Ti₃TaCN (space group No. 38) was studied in MACE-MPA-0 (machine-learned potential) (remark: without LO-TO splitting), where its highest optical phonon frequency at Γ equals 607 1/cm.
Within DFT (LDA), Ti₂Sn (space group No. 194) is found to have a volume of 17.2 Å3/atom. Measurements on it find a volume of 17.81 Å³/atom (diffraction).
Re3Pt12Cu (space group P4/mmm) was studied in SevenNet-0 (machine-learned potential), where its enthalpy of formation equals -0.09 eV/atom.
Within DFT-HSE06, Ge₃Si₂C (space group No. 156) (under uniaxial strain of +1.5% in the [0001] direction) is found to have an average DOS within approximately ±0.4 eV of the Fermi level of 0.064 states/eV per atom.
Within SCAN, cubic LaFeO3 (space group Pm-3m) is found to have an enthalpy of formation of -2.76 eV/atom. When LaFeO3 (Pnma) is measured, the formation enthalpy is -2.801 eV/atom (compiled experimental thermochemistry).
Within DFT-r2SCAN, barium magnesium tetrafluoride (space group No. 63) (under uniaxial strain of +2% in the [010] direction) is found to have a me* of 0.52 m₀.
Within SevenNet-l3i5 (machine-learned potential), LaSb2 (space group Cmmm) is found to have a volume of 29.7 Å3/atom.
Within rev-vdW-DF2, columbium (space group No. 229) (under uniaxial strain of -3% in the [001] direction) is found to have an average DOS within approximately ±0.2 eV of the Fermi level of 1.542 states/eV per atom, an average Fermi velocity of 5.444 10⁵ m/s, an energy relative to the unstrained structure of 7.547 meV atom⁻¹ and a uniaxial stress σ (positive in tension) of -4.236 GPa.